At the LDA level, TaSbO5 (Pm) (+0.8% biaxial strain in the (100) plane) shows a hole effective mass (harmonic mean over directions) of 1.931 m₀, a strain energy of 1.354 meV per atom and a mean biaxial stress (tension positive) of 2.261 GPa.
According to PBEsol, Tl2SrPbI6 (C2/m) has a calculated direct gap Eg,dir of 2.331 eV.
Experimentally, unstrained Cu2ZnSnSe4 (I-4) has a highest zone-centre phonon of 236 cm⁻¹ (powder, Raman). At the PBE level, stannite-type Cu2ZnSnSe4 (+1.5% biaxial strain in the (100) plane) (remark: without LO-TO splitting) shows a highest phonon wavenumber at q = 0 (without LO–TO splitting) of 210 cm-1.
At the PBEsol level, Ag2TaNbO6 (R3) shows a hole effective mass (harmonic mean over directions) of 1.723 m₀.
When unstrained BaTiO3 (tetragonal, P4mm) is measured, the band gap is 3.2 eV (approximate). According to HSE06, rhombohedral BaTiO3 (R3m) (+2% biaxial strain in the (0001) plane) has a calculated band-gap energy of 4.10 eV.
As measured, PtO2 (phase not stated) has a formation enthalpy of -133.3 kJ/mol, or -0.4605 eV/atom. According to SevenNet-l3i5 (machine-learned potential), CaCl2-type PtO2 has a ΔEf of -0.45 eV atom⁻¹.
When unstrained CoGe2 (face-centered orthorhombic) is measured, the density is 7.5 g/cm³. At the PBEsol level, CoGe2 (Cmce) (+1% uniaxial strain along [010]) shows a lattice constant a of 10.73 angstrom, a cell parameter along the b axis of 5.653 angstrom, a lattice constant c of 5.587 angstrom, a density of 8.002 g cm⁻³, a mean distance to the closest neighbouring atom of 2.446 angstrom and a shortest bond length from Co to its first coordination sphere of 2.440 angstrom.
Measurements on unstrained Ta3Au (A15, Pm-3n) find a band gap of 0 eV (a metal, no gap). According to LDA, A15 Ta3Au (Pm-3n) (+1.5% biaxial strain in the (001) plane, other dimensions held) has a calculated band-gap energy of 0.00 eV.
At the PBE level, CdZnSSe (R3m) shows a V/N of 24.7 Å³ per atom.
At the PET-MAD-S 1.6 (machine-learned potential) level, MgS2 (R-3m) (started as C2/m) shows a V/N of 20.5 Å³ per atom.
Measurements on SrRuO3 (orthorhombic, Pnma) find a density of 6.484 g/cm³. At the PBEsol level, cubic SrRuO3 shows a lattice constant a of 3.906 angstrom, a density of 6.593 g cm⁻³ and a mean distance to the closest neighbouring atom of 2.115 angstrom.
At the PBEsol level, Zn2Bi (P6/mmm) shows an average band velocity magnitude at EF of 12.46 10⁵ m/s.
According to BLYP, GaAl2 (P-3m1) (+2.4% biaxial strain in the (0001) plane, other dimensions held) has a calculated band-gap energy of 0.00 eV.
According to PBE, Rb4PtPdF12 (R-3m) (on the lattice of Cs4PtPdF12) has a calculated direct gap Eg,dir of 1.632 eV.
At the EAM (force field) level, TaWMoNi (F-43m) shows a V/N of 15.3 Å³ per atom.
According to LDA, SnSiO4 (Cmmm) (-0.8% biaxial strain in the (100) plane) has a V/N of 9.6 Å³ per atom.
At the GW (G0W0@PBE) level, HfTiO4 (I-4m2) shows a calculated direct gap Eg,dir of 4.296 eV.
According to PBEsol, CsGaOSe (Pmm2) (at 1 GPa) has an electronic density of states near the Fermi level (within about 0.2 eV) of 0.217 states/eV per atom and an average band velocity magnitude at EF of 3.414 10⁵ m/s.
At the PBE level, GaInN2 (R-3m) (remark: doubtful) shows a hole effective mass (harmonic mean over directions) of 0.609 m₀.
According to PBEsol, HfZrN2 (P-6m2) (P-6m2 order with 25% unlike pairs) has a ΔEf of -1.94 eV atom⁻¹.
According to PBEsol, YSc2N3 (P-3m1) (+1% uniaxial strain along [0001]) (remark: without LO-TO splitting) has a highest phonon wavenumber at q = 0 (without LO–TO splitting) of 609 cm-1.
At the GFN1-xTB (tight binding) level, RuNi3Si4 (Pm) (remark: without LO-TO splitting) shows a highest phonon wavenumber at q = 0 (without LO–TO splitting) of 354 cm-1.
According to PET-OMAD-S (machine-learned potential), Bi4Sb (I4/mmm) has a ΔEf of 0.09 eV atom⁻¹.
At the r²SCAN level, In4Sb3As (P-43m) shows a V/N of 33.5 Å³ per atom.